First-principles data

| compound | space group | system | method | remark | result | observed |
|---|---|---|---|---|---|---|
| TaPd8 | I4/mmm | - | r²SCAN | - | unit-cell edge length a 8.292 Å; lattice constant c 3.934 Å; density 12.67 g/cm3; mean NN distance 2.720 Å | - |
| Ba2IrNiO6 | Fm-3m | - | vdW-DF | - | mean atomic volume 13.9 Å³ per atom | - |
| Hf3Co4Al | #166 | - | r²SCAN | - | electronic DOS in a window of about ±0.2 eV centered on the Fermi energy 0.254 states/eV per atom; spin polarization P close to the Fermi level 93.83 %; Hill shear modulus 94.91 GPa; VRH Young's modulus 238.6 GPa; elastic stiffness constant C11 295.2 GPa; elastic stiffness constant C12 95.93 GPa | - |
| MoCo3Si4 | #146 | +1% equibiaxial strain in (0001) | OFR2 | - | electronic DOS in a window of about ±0.2 eV centered on the Fermi energy 0.752 states/eV per atom | - |
| ordered Mg0.5Cd0.5Te | #115 | - | HSE | - | theoretical smallest valence-to-conduction band gap at the same k-point 2.344 eV | - |
| MnF2 | I4/mmm | - | GGA-PBEsol | - | maximum site-projected spin moment 4.452 Bohr magnetons | MnF2 (rutile, P42/mnm): ordered moment 5 μB (for Mn) |
| CoPdAs | #216 | - | GGA-PBEsol | - | bulk modulus B_0 177 GPa | - |
| cubic Nb3Sn | - | - | GGA-PBEsol | - | mean atomic volume 18.2 Å³ per atom | volume 18.49 Å³/atom (diffraction) |
| ZrS3 | #63 | under uniaxial strain of +1.5% in the [001] direction | SevenNet-l3i5+D3(BJ) (machine-learned potential) | - | strain energy 1.209 meV per atom; axial stress under uniaxial loading (tensile positive) 1.249 GPa | - |
| Bi2Te3 | #166 | pressure: 2 GPa | r²SCAN | - | mean atomic volume 32.3 Å³ per atom | Bi2Te3 (R-3m) at ambient pressure: volume 33.87 Å³/atom (diffraction) |
| Ru4Mo3 | #139 | - | r²SCAN | - | mean atomic volume 14.9 Å³ per atom | - |
| ordered Cs0.75Na0.25Te | #71 | +1.6% [001] uniaxial strain, lateral dimensions fixed | LDA | - | theoretical electronic band gap 0.17 eV | - |
| PbHgSe2 | #123 | - | GGA-PBEsol | - | enthalpy of formation -0.07 eV/atom | - |
| ordered HgS0.5Te0.5 | #26 | in the Cd2STe lattice | GGA-PBEsol | - | mean NN distance 2.604 Å; avg. NN distance at the Hg site (4 neighbors) 2.672 Å | - |
| AlSeCl | #59 | pressure: 0.5 GPa | HSE06+D3 | - | unit-cell edge length a 3.462 Å; lattice parameter b 5.129 Å; lattice constant c 7.262 Å; density 3.642 g/cm3; mean NN distance 2.394 Å; minimum first-shell coordination distance d_min of Cl 2.353 Å | AlSeCl (monoclinic, P21/m) at ambient pressure: density 2.43 g/cm³ |
| hexagonal CsNiF3 | - | in the ferromagnetic phase | PBEsol+U | - | maximum site-projected spin moment 1.734 Bohr magnetons | CsNiF3 (P63/mmc): ordered moment 2.26 μB (for Ni, neutron diffraction) |
| NiCuSn2 | P21/m | - | HSE | - | electronic DOS in a window of about ±0.2 eV centered on the Fermi energy 0.270 states/eV per atom | - |
| InGaSe3 | #194 | in the InGaS3 lattice | optB88-vdW | - | electronic DOS in a window of about ±0.2 eV centered on the Fermi energy 0.057 states/eV per atom | - |
| C4H9PO4S | Pc | - | optB88-vdW | - | CBM effective mass 2.79 m0 | - |
| ordered W0.75Mo0.25Si2 | #65 | under biaxial strain of +3.6% in the (010) plane, other dimensions fixed | PET-MAD-S 1.6 (machine-learned potential) | - | strain energy 48.24 meV per atom; mean biaxial stress (tension positive) 14.91 GPa | - |
| D022 VPt3 | #139 | under biaxial strain of +1.5% in the (100) plane, other dimensions fixed | r²SCAN | - | electronic DOS in a window of about ±0.2 eV centered on the Fermi energy 0.780 states/eV per atom; ⟨v_F⟩ 3.931 10⁵ m/s; spin polarization P close to the Fermi level 45.00 %; maximum site-projected spin moment 1.378 Bohr magnetons; strain energy 10.92 meV per atom; mean biaxial stress (tension positive) 7.727 GPa | unstrained VPt3 (phase not stated): ordered moment 1 μB (for V, 1.7 K, atomically ordered) |
| Cs4KCuO2Te | P4/mmm | on the lattice of Cs4KCuO2Se | SevenNet-l3i5 (machine-learned potential) | - | bulk modulus B_0 20 GPa | - |
| ordered BaZn0.5Hg0.5O2 | #10 | - | SCAN+rVV10 | doubtful | directional harmonic mean hole mass ⟨1/m_h*⟩⁻¹ 1.357 m0 | - |
| BaCdAsF | #129 | - | GGA-PBEsol | - | theoretical electronic band gap 0.89 eV | - |